Computed values

According to r2SCAN+D3(BJ), ZrSe<sub>5</sub> (Cmcm, No. 63) has an average volume per atom of 26.3 Å3/atom.

According to DFT (LDA), Hf<sub>2</sub>Sn (Cmmm, No. 65) (+2% equibiaxial strain in (100)) has an average volume per atom of 20.7 Å3/atom.

According to DFT-PBEsol, TaNbPd3 (Cmcm) has an average volume per atom of 15.5 Å3/atom.

At the HSE03 level, BeSnPAs (I2<sub>1</sub>2<sub>1</sub>2<sub>1</sub>, No. 24) shows an average volume per atom of 20.9 Å3/atom.

According to DFT-r2SCAN, orthorhombic-I HfO<sub>2</sub> (Pbca, No. 61) has an average volume per atom of 11.0 Å3/atom. In the lab, it shows a volume of 11.04 Å³/atom (diffraction).

According to PET-OMAD-S (machine-learned potential), Mg<sub>2</sub>Pd<sub>3</sub>Sb (P-3m1, No. 164) has an average volume per atom of 16.3 Å3/atom.

At the DFT-r2SCAN level, ZrRu<sub>3</sub>B (Pm-3m, No. 221) shows an average volume per atom of 13.8 Å3/atom.

According to MS-B86bl, SnGe<sub>5</sub> (P3m1, No. 156) (pressure: 1.5 GPa) has an average volume per atom of 24.6 Å3/atom.

At the DFT-r2SCAN level, SrCuH<sub>3</sub> (Cmc2<sub>1</sub>, No. 36) (pressure: 2.5 GPa) shows an average volume per atom of 11.7 Å3/atom.

According to DFT-PBEsol, HgMg<sub>3</sub>TeSe<sub>3</sub> (R3m, No. 160) has an average volume per atom of 28.4 Å3/atom.

According to DFT-PBEsol, LiAlS<sub>2</sub> (P-3m1, No. 164) has an average volume per atom of 15.6 Å3/atom.

According to PET-OMAD-S (machine-learned potential), BN (F-43m) (+1% biaxial strain in the (111) plane) has an average volume per atom of 6.0 Å3/atom. As measured, unstrained BN (F-43m) has a volume of 5.91 Å³/atom (diffraction).